DFT results

Formula; Symmetry; Case; measured; Method; Remark; Result
tetragonal TiAl8; I4/mmm, tetragonal; -; -; GGA-PBEsol; -; bulk modulus 93 GPa
TlGa2; I4/mmm; -; -; WC; -; formation energy 0.06 eV/atom
MnP-type PdSn; -; uniaxial [010] strain of -1.6%; unstrained PdSn (Pnma): volume 18.74 Å³/atom (diffraction); GGA-PBEsol; -; volume 19.0 Å³/atom
orthorhombic Hf4Ti2SiGe3; Amm2, orthorhombic; uniaxial [100] strain of +2.4%; -; r2SCAN+D3(BJ); -; volume 17.6 Å³/atom
rhombohedral PbCd3S3Se; R3m, rhombohedral; external pressure of 2 GPa; -; r2SCAN meta-GGA; -; volume 27.5 Å³/atom
Zn2SnGeP4; P1; -; -; HSE06 hybrid DFT; -; "density 4.330 g/cm³; mean distance to the nearest neighbour 2.368 Å; lattice constant a 6.776 Å; lattice constant b 6.781 Å; lattice constant c 12.45 Å"
rhombohedral Cd4ZnSeTe4; R3m, rhombohedral; -; -; r2SCAN meta-GGA; -; "lattice constant a 4.512 Å; lattice constant c 55.45 Å; density 5.628 g/cm³; mean distance to the nearest neighbour 2.727 Å"
monoclinic H8NC3Cl; P2_1/c, monoclinic; +2.4% strain along [010], no Poisson relaxation; -; r2SCAN meta-GGA; -; "mean distance to the nearest neighbour 1.158 Å; shortest distance from H to its first shell of neighbours 1.039 Å; longest distance from H to its first shell of neighbours 1.096 Å"
CsMoSO6; P312; -; -; r2SCAN meta-GGA; -; volume 15.8 Å³/atom
orthorhombic AgSbTe2; Cmmm, orthorhombic; at the lattice parameters of AuSbTe2; -; DFT-LDA; doubtful; mean Fermi velocity 8.132 10⁵ m/s
rhombohedral SrSnHf2O6; R3, rhombohedral; -; -; GGA-PBEsol; -; "lowest optical phonon at the zone centre (negative if imaginary) 101.8 cm⁻¹; mean electronic relative permittivity 4.626; long-wavelength refractive index (mean over directions) 2.151; birefringence (extraordinary less ordinary index) -0.102"
tetragonal CoCu3In4; P4/mmm, tetragonal; -; -; PBEsol+DMFT; -; "largest lasting moment of a d shell in the paramagnet 0.518 μB; largest instantaneous moment of a d shell 1.426 μB; mass enhancement of the quasiparticles 1.609"
CrNiF6; R-3; -; -; vdW-DF-cx; -; calculated band gap 0.00 eV
tetragonal Hf5Pd3; P4/mmm, tetragonal; -; -; BEEF-vdW; -; volume 19.4 Å³/atom
orthorhombic CdZnS2; Amm2, orthorhombic; -; -; OFR2; -; median energy of the optical transitions 4.995 eV
orthorhombic RuPtCuAl3; Pmm2, orthorhombic; -; -; WC; -; "density of states within about 0.2 eV of the Fermi level 0.764 states/eV per atom; spin polarisation near the Fermi level -16.33 %; largest spin moment on one atom 0.581 μB"
cubic NpN2; Fm-3m, cubic; -; -; HSE06 hybrid DFT; -; "density of states within about 0.2 eV of the Fermi level 0.425 states/eV per atom; spin polarisation near the Fermi level 100 %; largest spin moment on one atom 1.690 μB"
orthorhombic IrCo5Ag2; Amm2, orthorhombic; uniaxial [001] strain of -0.5%; -; HSE06 hybrid DFT; -; "density of states within about 0.2 eV of the Fermi level 0.277 states/eV per atom; spin polarisation near the Fermi level -35.04 %; largest spin moment on one atom 2.267 μB"
wurtzite MgTe; P63mc; -3% uniaxial strain along [11-20]; unstrained MgTe (β, wurtzite, P63mc): band gap 3.49 eV (direct); r2SCAN0; -; calculated band gap 4.31 eV
La2Sc2In2O; I4/mmm; -; -; r2SCAN meta-GGA; doubtful: the average over energy may be far from the value at the Fermi level itself, and can even change the other way; density of states within about 0.2 eV of the Fermi level 0.454 states/eV per atom
cubic IrAl2; Fm-3m, cubic; uniaxial [111] strain of +2%; -; HSE06 hybrid DFT; -; calculated band gap 0.00 eV
monoclinic Ba3Cu2P4; C2/m, monoclinic; -; -; r2SCAN meta-GGA; doubtful; density of states within about 0.2 eV of the Fermi level 0.350 states/eV per atom
CdHgZn2S4; Pm; -; -; LMBJ; -; calculated smallest direct gap 2.299 eV
TaNb2Mo8; C2/m; -; -; GGA-PBEsol; without LO-TO splitting; highest zone-center phonon frequency 255 cm-1
orthorhombic Ca10SeSTe8; C222, orthorhombic; -; -; GGA-PBEsol; -; volume 35.6 Å³/atom
trigonal Ba3MnBi2O9; P-3m1, trigonal; -; -; r2SCAN meta-GGA; -; net magnetic moment 0.22 μB/atom
orthorhombic Ti2Pd2GaSb; Ama2, orthorhombic; external pressure of 2.5 GPa; -; r2SCAN meta-GGA; -; hole mass (harmonic mean over directions) 0.930 m_e
tetragonal Pb2Cr3As2O2; I-4m2, tetragonal; -; -; GGA-PBEsol; -; volume 16.5 Å³/atom
Ru4Zn3Sn; I4/mmm; -; -; r2SCAN+rVV10; -; formation energy 0.05 eV/atom
trigonal KTlZn2As2; P-3m1, trigonal; at the lattice parameters of KTlZn2P2; -; SCAN; -; calculated smallest direct gap 1.093 eV
rhombohedral RbAuF6; R-3m, rhombohedral; -; -; HSE06 hybrid DFT; doubtful: two programs disagree under PBEsol; "calculated smallest direct gap 4.529 eV; hole mass (harmonic mean over directions) 4.365 m_e"
orthorhombic Ag2SnBiTe4; Imma, orthorhombic; ordered Imma structure with 62% unlike-atom pairs; -; r2SCAN meta-GGA; -; "density of states within about 0.4 eV of the Fermi level 0.388 states/eV per atom; energy relative to the P2/m order 55.00 meV/atom"